First-principles data

According to r2SCAN+D3(BJ), BrF$_{3}$ (bromine(III) fluoride) in Cmc2$_{1}$ has a density of 3.773 g/cm³ and a longest distance from Br to its first shell of neighbours of 1.799 Å.

At the PBE level, a 2D sheet of CuFeCl$_{4}$ shows a net moment of 0.83 μB per atom.

According to PBEsol+SOC, a sheet of WSSe (+3.2% biaxial strain in its plane) has a calculated smallest direct gap of 1.158 eV.

At the PBEsol level, delta-WN in P-6m2 shows a lowest optical phonon at the zone centre (negative if imaginary) of 480.5 cm⁻¹.

At the rev-vdW-DF2 level, GaAl$_{2}$As$_{3}$ in Imm2 (under biaxial strain of +1% in the (001) plane) shows a hole mass (harmonic mean over directions) of 0.176 m_e.

At the PBE+D3(BJ) level, CuO$_{4}$I in I-42m shows a calculated band gap of 0.00 eV.

According to PBEsol, AlGaMgO4 in R3m (-1.2% biaxial strain in the (11-20) plane) has a mean electron mass of 0.31 electron masses.

At the PBEsol level, LiH$_{2}$OI in Cmcm shows a volume of 14.8 Å³ per atom.

At the WC level, Na$_{2}$PtH$_{4}$ in I4/mmm shows a calculated smallest direct gap of 2.117 eV.

According to PBEsol, ordered In$_{0.5}$Al$_{1.5}$O$_{3}$ in R3 has an elastic constant C33 of 354.7 GPa, an elastic constant C44 of 105.1 GPa, a Poisson's ratio (Hill average) of 0.269, a longitudinal speed of sound in a polycrystal of 8.501 km/s, a transverse speed of sound in a polycrystal of 4.776 km/s and an elastic Debye temperature of 747.6 K.

At the PBE level, Ta4WC5 in I4/m (+3% uniaxial strain along [001]) shows a density of states within about 0.2 eV of the Fermi level of 0.363 states/eV per atom and a uniaxial stress, positive in tension of 15.70 GPa.

According to PBE, HfTe$_{2}$ (hafnium(IV) telluride) in P-3m1 has a density of states within about 0.2 eV of the Fermi level of 0.296 states/eV per atom and a mean Fermi velocity of 5.145 10⁵ m/s.

At the LDA level, HfSnS$_{4}$ in P-3m1 shows a mean electron mass of 0.42 electron masses.

At the HSE06@PBE level, HgBr in I4/mmm (-0.8% uniaxial strain along [100]) shows a calculated smallest direct gap of 3.349 eV.

Measurements on V3Si (Pm-3n) find a formation enthalpy of -186 kJ/mol. According to r2SCAN, A15 trivanadium silicide has an energy of formation of -0.50 eV per atom.

According to LAK, WMo2S6 in Cm (+1.5% uniaxial strain along [010], other dimensions held) (remark: doubtful: the k-points may have missed a band edge, or a crossing of bands) has a calculated band gap of 0.99 eV.

According to PBEsol, La$_{2}$PtSi$_{6}$ in Amm2 has a volume of 20.0 Å³ per atom.

At the LDA level, NaCuTaNbO$_{6}$ in R3 shows a bulk modulus of 199 GPa.

According to PET-OMat-S (machine-learned potential), Pt$_{3}$Cd$_{3}$Sn$_{2}$ in Pm has an energy of formation of -0.29 eV per atom.

According to MACE-MPA-0 (machine-learned potential), RuCoRh in P3m1 has a lowest optical phonon at the zone centre (negative if imaginary) of 103.1 cm⁻¹.

According to LDA, CsO$_{3}$Cl in R3m has a bulk modulus of 26 GPa.

According to PET-OMAD-S (machine-learned potential), HfTiN in Pmn21 (+1.2% biaxial strain in the (010) plane) has an energy relative to the unstrained cell of 2.729 meV/atom and a mean in-plane stress, positive in tension of 1.632 GPa.

According to AM05, defect chalcopyrite zinc gallium sulfide in I-4 (under biaxial strain of +1% in the (001) plane) has a volume of 21.0 Å³ per atom.

Measurements on Pd0.5Co0.5 (alloy) find a band gap of 0 eV (metallic, no gap). At the PBEsol level, CoPd in Pmm2 (no spin) shows a calculated band gap of 0.00 eV.

According to PBE, EuCo3Ag2 in P6/mmm has a net moment of 1.83 μB per atom.

According to PBEsol, Pb$_{2}$SnTiO$_{6}$ in P4mm has a lowest optical phonon at the zone centre (negative if imaginary) of 27.32 cm⁻¹.

At the PBE level, In$_{5}$AlP$_{6}$ in Pm shows a hole mass (harmonic mean over directions) of 0.150 m_e.

According to PBE, Au$_{2}$Ni$_{3}$Sn$_{2}$ in C2/m (uniaxial strain ε = -1.5% along [001]) has a longest distance from Ni to its first shell of neighbours of 2.683 Å and a mean transverse strain of 0.678 %.

At the HSE06 level, Ga2AlAs3 in P3m1 (+1% uniaxial strain along [11-20]) shows a calculated band gap of 1.53 eV.

According to r2SCAN, Hf2Zr5CN6 in Cm has a density of states within about 0.4 eV of the Fermi level of 0.282 states/eV per atom.

At the WC level, AlSn2N in P63/mmc (on the lattice of InSn2N) (remark: doubtful: the k-mesh, or the interpolation on it, may be too coarse) shows a density of states within about 0.2 eV of the Fermi level of 0.377 states/eV per atom.

According to PBE+D3(BJ), HfPtSe$_{4}$ in P2/m has a volume of 22.4 Å³ per atom.